Simulation summary

vdW-DF gives La2Ni2GeAs in Amm2, no. 38 a theoretical E_gap of 0.0 eV. WC gives iron digermanide in P42/mnm, no. 136 a theoretical E_gap of 0.0 eV. Measurements on FeGe2 (I4/mcm) find a band gap of 0 eV (metallic, no gap). HSE06 gives the Ti2Cr(101) surface in I4/mmm, no. 139 (11.6 Å slab) a theoretical E_gap of 0.0 eV. HSE06 predicts that Ge3Si6C in R3m, no. 160 has a theoretical E_gap of 0.0 eV. HISS predicts that the TiNb2Ru3(101) surface in P4/mmm, no. 123 (11.6 Å slab) has a theoretical E_gap of 0.0 eV. r2SCAN-L gives the (010) surface of Sr2CaGa2Ge2 in Immm (6.9 Å film) a theoretical E_gap of 0.0 eV. r²SCAN predicts that the BaPt2Ga2(100) surface in P4/nmm, no. 129 (4.4 Å slab) has a theoretical E_gap of 0.0 eV. HSE06 predicts that the (111) surface of Y2FeGa6 in Fm-3m (19.8 Å film) has a theoretical E_gap of 0.0 eV. revTPSS gives CrB-type niobium monoboride a theoretical E_gap of 0.0 eV. When it is measured, the band gap is 0 eV (a metal, no gap). HSE06 predicts that BaIr8P4 in I4/m has a theoretical E_gap of 0.0 eV. HSE06 gives the LaPdGe2Si(100) surface in I4mm, no. 107 (4.4 Å slab) a theoretical E_gap of 0.0 eV. r2SCAN+D3(BJ) gives BaGaAlS4 in P4/nbm, no. 125 a theoretical E_gap of 3.2 eV. HSE06 predicts that the HgGa2Se2(010) surface in C2/m, no. 12 (7.5 Å slab) has a theoretical E_gap of 1.0 eV. r²SCAN gives the (10-11) surface of La2CuAl6Si4 in R-3m (3.6 Å film) a theoretical E_gap of 0.0 eV. HISS gives the (100) surface of Ti2Te3 in C2/m (6.0 Å film) a theoretical E_gap of 0.6 eV. DD-r2SCANH gives SrLiCuO2 in P-4m2, no. 115 a theoretical E_gap of 4.0 eV. HSE03 predicts that Ta2Pd18InGa3 in I4/mmm has a theoretical E_gap of 0.0 eV. HSE06 gives MgS in P42/mnm a theoretical E_gap of 4.5 eV. GW (G0W0 from r2SCAN) predicts that the (100) facet of okayamalite (Ca2B2SiO7) (3.5 Å slab) (remark: doubtful) has a theoretical E_gap of 7.4 eV. HSE06 gives KTlTe2 in I4/mcm, no. 140 a theoretical E_gap of 0.8 eV. HSE06 gives the MoRh3Zn2(110) surface in P4/mmm, no. 123 (8.0 Å slab) a theoretical E_gap of 0.0 eV. HSE06 predicts that V7W6 in R-3m, no. 166 has a theoretical E_gap of 0.0 eV. OFR2 gives SrScCuSSe2 in Cmcm, no. 63 a theoretical E_gap of 0.9 eV. evGW0@r2SCAN predicts that ordered PbSnTe1.25Se0.75 in Cm, no. 8 (remark: doubtful: the k-points may have missed a band edge, or a crossing of bands) has a theoretical E_gap of 0.7 eV. HISS predicts that an isolated sheet of ordered W0.5Mo0.5S0.5Se1.5 in P2/m, no. 10 (2-layer stack) has a theoretical E_gap of 2.0 eV. r²SCAN predicts that Ba2PtGa in R3m, no. 160 has a theoretical E_gap of 0.0 eV. HSE06 predicts that the orthorhombic tungsten monophosphide(110) surface (5.6 Å slab) has a theoretical E_gap of 0.0 eV. As measured, bulk WP (Pnma) has a band gap of 0 eV (a metal, no gap). HSE06 predicts that the (110) surface of TiNiCuAl in F-43m (8.3 Å film) has a theoretical E_gap of 0.0 eV. N12-SX predicts that the ScInAl(11-20) surface in P-6m2, no. 187 (9.3 Å slab) has a theoretical E_gap of 0.0 eV. HSE06 predicts that a thin film exposing the (100) face of Cu5Zn2Al (thickness ≈ 7 Å, indexed as {110} in the underlying tetragonal cell, Sn substituted for the outermost Al) has a theoretical E_gap of 0.0 eV. GGA-PBEsol predicts that RhCu5 in P4/mmm has a theoretical E_gap of 0.0 eV. GGA-PBEsol gives a thin film exposing the (100) face of YFe4Ge2 (thickness ≈ 7 Å) a theoretical E_gap of 0.0 eV.